Simulation summary

Q: What does MS1 give for A15 V3Sn [Pm-3n]?
A: The volume is 15.1 Å³/atom.
In the lab, it shows a volume of 15.39 Å³/atom (diffraction).

Task: estimate the r2SCAN+SOC result for Nb2V3Al [R-3m] (under biaxial strain of -2.4% in the (11-20) plane).
Answer: volume 14.9 Å³/atom

Task: estimate the PET-OMat-S (machine-learned potential) result for MgGeN2 [I-42d] (at 6 GPa).
Answer: volume 11.6 Å³/atom

Task: estimate the HSEsol result for LaAg3Zn2 [P6/mmm].
Answer: volume 19.6 Å³/atom

Q: What does DFT-r2SCAN give for Mg2Zn2STe3 [Cm]?
A: The volume is 28.3 Å³/atom.

Q: What does DFT-PBEsol give for tetragonal YC2 [I4/mmm] (-2% uniaxial strain along [110])?
A: The volume is 13.3 Å³/atom.
Measurements on unstrained YC2 (I4/mmm) find a volume of 13.95 Å³/atom (diffraction).

Task: estimate the DFT (LDA) result for Ge2S3Se [Cm].
Answer: volume 24.7 Å³/atom

Q: What does r2SCAN+D3(BJ)-ATM give for CsRbNa2TiTe4 [P2]?
A: The volume is 40.9 Å³/atom.